{"formula": "B2 AlCo", "xc": "LDA", "atomic volume [Å3/atom]": 11.0}
{"formula": "rhombohedral Cd5SeTe4", "sg": "R3m, No. 160", "xc": "Stillinger-Weber (force field)", "atomic volume [Å3/atom]": 32.7}
{"formula": "cubic InSn3", "sg": "Fm-3m, No. 225", "case": "+0.8% uniaxial strain along [111]", "xc": "r2SCAN", "atomic volume [Å3/atom]": 27.2}
{"formula": "monoclinic Hf2TaNbC4", "sg": "P2/m, No. 10", "xc": "PBEsol", "atomic volume [Å3/atom]": 11.5}
{"formula": "gamma′-TiCo3", "xc": "PBEsol", "atomic volume [Å3/atom]": 10.9, "lab value": "volume = 11.80 Å³/atom (diffraction)"}
{"formula": "hexagonal Zr2Al3C4", "sg": "P6_3/mmc, No. 194", "case": "-1% biaxial strain in the (11-20) plane", "xc": "PBE", "atomic volume [Å3/atom]": 11.9}
{"formula": "tetragonal Mg2ScPO2", "sg": "I4/mmm, No. 139", "case": "at 8 GPa", "xc": "SevenNet-0 (machine-learned potential)", "atomic volume [Å3/atom]": 13.1}
{"formula": "BaCaTi2O6", "sg": "Fm-3m", "xc": "rigid-ion Morse (force field)", "atomic volume [Å3/atom]": 12.2}
{"formula": "trigonal NbSi2C3", "sg": "P3m1, No. 156", "xc": "PET-OMat-S (machine-learned potential)", "atomic volume [Å3/atom]": 11.8}
{"formula": "trigonal GeSi3O8", "sg": "P321, No. 150", "xc": "MACE-MPA-0+D3(BJ) (machine-learned potential)", "atomic volume [Å3/atom]": 16.2}
{"formula": "orthorhombic KScPb2O6", "sg": "Amm2, No. 38", "case": "at 8 GPa", "xc": "PW91", "atomic volume [Å3/atom]": 14.9}
{"formula": "filled skutterudite CaOs4Sb12", "sg": "Im-3", "xc": "PBE", "atomic volume [Å3/atom]": 24.7}